* monoclinic TiH2Se2 (#12): HSE06 calculated band gap 0.00 eV
* trigonal BiHfTaO6 (#163): r2SCAN E_f -2.81 eV atom⁻¹
* Y5Zn2Sn (I4/mcm): r2SCAN unscreened plasma frequency 1.69 eV, Fermi velocity vF (rms) 2.34 ×10⁵ m/s, λ × ρ0 44.3 ×10⁻¹⁶ Ω m², minimum unscreened plasma frequency 1.35 eV, maximum Drude plasma frequency 2.21 eV, resistivity × MFP along the best axis 27.4 ×10⁻¹⁶ Ω m²
* tetragonal Ti3MoZn2 (#123): r2SCAN resistivity–mean free path product along the worst axis 25.4 ×10⁻¹⁶ Ω m²
* V2Co2GaSb (I-42d): r2SCAN number of electrons in occupied 4p states per Ga atom 2.6, occupied Ga 4p band centre relative to the VBM -2.21 eV, number of electrons in occupied 5s states per Sb atom 1.5, occupied Sb 5s band centre relative to the VBM -10.18 eV, number of electrons in occupied 5p states per Sb atom 3.7, occupied Sb 5p band centre relative to the VBM -3.71 eV
* orthorhombic HfZr2Rh3 (#71): r2SCAN Hf–Rh nearest-neighbor distance 2.71 Å, Zr–Rh nearest-neighbor distance 2.74 Å
* tetragonal Ca2Pt4AgSn3 (#115): r2SCAN DOS(EF) (with SOC) 0.54 per eV per atom
* monoclinic Hf2Nb4Al3C3 (#15): r2SCAN E_f -0.67 eV atom⁻¹
* CePt3B (P4mm): r2SCAN unscreened free-electron (Drude) plasma energy 3.12 eV, smallest principal Drude plasma energy ħω_p 2.84 eV, first (lowest) plasmon energy 13.85 eV, total solar absorptance of an opaque surface 43 %, visible transmittance T_vis at a film thickness of 10 nm 18 %, width of the hyperbolic region 0.00 eV
* rhombohedral CsBiSeS (#160): r2SCAN+rVV10 me* 0.25 m_e
* orthorhombic NdC6N9 (#63): r2SCAN atomic volume 14.6 Å3/atom [experimental value: volume 14.31 Å³/atom (diffraction)]
* orthorhombic ordered In0.5Ga1.5Sn (#63): r2SCAN intensity reflection coefficient at 450 nm 81 %, intensity reflection coefficient at 550 nm 80 %, intensity reflection coefficient at 633 nm 79 %, intensity reflection coefficient at 650 nm 80 %